Calculated properties

Crystal; Space group; System; Theory; Remark; Static dielectric constant κ; expt.
wurtzite boron nitride; -; +2% biaxial strain in the (0001) plane; DFT (LDA); -; 6.9; unstrained BN (phase not stated): static permittivity = 7.1 (298 K, from infrared measurement)
AlKTe₂; I4/mcm, no. 140; +2% biaxial strain in the (001) plane; DFT-PBEsol; -; 10.1; -
AlInN₂; P3m1, no. 156; -; DFT-PBE; doubtful; 11.3; -
Al₃P₂As; Imm2, no. 44; -; DFT-PBEsol; -; 10.9; -
MoWS₃Se; P3m1, no. 156; -1% biaxial strain in the (0001) plane; PBE+D3(BJ); -; 12.8; -
wurtzite aluminum antimonide; -; -; DFT-PBEsol; doubtful; 13.0; AlSb (F-43m): static permittivity = 12.04
Ca2H3NO6; P-62m; -; r2SCAN+D3(BJ)-ATM; -; 9.2; -
2H-tungsten diselenide; -; -4.5% biaxial strain in the (0001) plane; PBE+D3(BJ); -; 13.8; unstrained WSe2 (P63/mmc): static permittivity = 9 (along c)
zincblende aluminum phosphide; F4̄3m, no. 216; on the lattice of GaP; DFT-PBE; -; 10.4; unstrained AlP (F-43m): static permittivity = 9.8 (compilation)
ZnSe (zinc selenide); -; -; DFT-PBE; doubtful; 10.8; static permittivity = 9.1 (unclamped)
ZnMgO₂; C2/m, no. 12; -; DFT-PBEsol; -; 16.8; -
AlGaP₂; Pmc2₁, no. 26; -; DFT-PBEsol; -; 11.5; -
W2Mo2S3Se5; P3m1; at 6 GPa; PBE+D3(BJ); -; 15.0; -
rocksalt magnesium selenide; Fm3̄m, no. 225; -; DFT-PBEsol; -; 17.2; -
NaPF₆ (sodium hexafluorophosphate); R3̄, no. 148; on the lattice of NaAsF6; DFT-PBEsol; -; 3.7; -
YSeH; P-6m2; +1% biaxial strain in the (0001) plane; DFT-PBE; -; 14.9; -